Calculated properties

At the OFR2 level, hexagonal HfTiAsB (P6_3mc) shows a ΔHf of -0.85 eV per atom.

At the vdW-DF-C09 level, rhombohedral Zr2IrNi3 (R-3m) (remark: doubtful: it includes the strain energy of another functional's geometry) shows a ΔHf of -0.58 eV per atom.

At the DFT-PBEsol level, rhombohedral lanthanum ferrite (LaFeO3) (R-3c) shows a ΔHf of -2.45 eV per atom. In experiments on LaFeO3 (Pnma), the formation enthalpy is -1374 kJ/mol (298 K).

According to SCAN+rVV10, rhombohedral CrNiF6 (R-3) (remark: doubtful: it includes the strain energy of another functional's geometry) has a ΔHf of -2.61 eV per atom.

According to DFT-PBEsol, hexagonal Hf6PdGa2 (P-62m) has a ΔHf of -0.43 eV per atom.

At the RPA@r²SCAN level, Ti4MnCo (Cmmm) shows a ΔHf of -0.17 eV per atom.

According to GAM, rhombohedral In2STe2 (R-3m) (remark: doubtful: it includes the strain energy of another functional's geometry) has a ΔHf of -0.06 eV per atom.

At the DFT-HSE06 level, tetragonal Ba3LaAg4 (P4/mmm) (remark: doubtful: it includes the strain energy of another functional's geometry) shows a ΔHf of -0.23 eV per atom.

At the DFT-PBEsol level, monoclinic In2GaSb3 (C2/m) (C2/m order) shows a ΔHf of 0.02 eV per atom.

According to DFT-PBEsol, tetragonal Li2PbNb2O7 (I4/mmm) has a ΔHf of -2.42 eV per atom.

At the r²SCAN+D3(BJ) level, triclinic Hf3PtSe8 (P1) (P1 order) (remark: doubtful: it includes the strain energy of another functional's geometry) shows a ΔHf of -1.21 eV per atom.

At the DFT-r2SCAN level, orthorhombic Zn4SnTe5 (Imm2) shows a ΔHf of -0.41 eV per atom.

According to DFT-PBEsol, rhombohedral Hf2GaAl3 (R-3m) has a ΔHf of -0.46 eV per atom.

At the vdW-DF-C09 level, rhombohedral TaCo (R-3m) (remark: doubtful: it includes the strain energy of another functional's geometry) shows a ΔHf of 0.22 eV per atom.

At the DFT-r2SCAN level, tetragonal Pb4GeSe5 (I4) shows a ΔHf of -0.56 eV per atom.

At the DFT-PBEsol level, trigonal GeSn2 (P-3m1) shows a ΔHf of 0.08 eV per atom.

At the DFT-PBEsol level, Li8SnSiO8 (Amm2) shows a ΔHf of -2.17 eV per atom.

At the SCAN+rVV10 level, orthorhombic CaMgPb2P4 (Aem2) (remark: doubtful: it includes the strain energy of another functional's geometry) shows a ΔHf of -0.20 eV per atom.

At the r²SCAN+SOC level, trigonal Zr3NbMg2C2 (P-3m1) (P3m1 order with 0% unlike pairs) shows a ΔHf of -0.50 eV per atom.

At the DFT (LDA) level, cubic Ni7Si (Fm-3m) (remark: doubtful: it includes the strain energy of another functional's geometry) shows a ΔHf of -0.24 eV per atom.

According to BLYP, tetragonal FeCo2Rh (I-4m2) (remark: doubtful: it includes the strain energy of another functional's geometry) has a ΔHf of 0.10 eV per atom.

According to PET-OMAD-S (machine-learned potential), rhombohedral Sn7C2Si5 (R3m) has a ΔHf of 0.43 eV per atom.

At the DFT-PBEsol level, tetragonal WNi4 (I4/m) shows a ΔHf of -0.13 eV per atom.

According to MACE-MPA-0 (machine-learned potential), orthorhombic Zr2TiCo2Si3 (Cmc2_1) has a ΔHf of -0.84 eV per atom.

At the PET-OMat-S (machine-learned potential) level, orthorhombic CdTiN2 (Pna2_1) shows a ΔHf of -0.72 eV per atom.

According to DFT-r2SCAN, monoclinic ScAgV2O7 (C2) has a ΔHf of -2.59 eV per atom.

At the PET-OMat-S (machine-learned potential) level, monoclinic LaYMn2CSi2 (Cm) shows a ΔHf of -0.60 eV per atom.

At the PET-OMat-S (machine-learned potential) level, Ru6Ga5P (Immm) shows a ΔHf of -0.31 eV per atom.

According to RPA@r²SCAN, tetragonal WNi2Si2 (I4/mmm) has a ΔHf of -0.11 eV per atom.

According to MACE-MPA-0 (machine-learned potential), rhombohedral MnRu2Zn (R-3m) has a ΔHf of 0.01 eV per atom.

According to SCAN+rVV10, monoclinic Hf5TeS3 (Cm) (remark: doubtful: it includes the strain energy of another functional's geometry) has a ΔHf of -1.13 eV per atom.

According to DFT (LDA), Ta3Ni4 (I4/mmm) (remark: doubtful: it includes the strain energy of another functional's geometry) has a ΔHf of -0.29 eV per atom.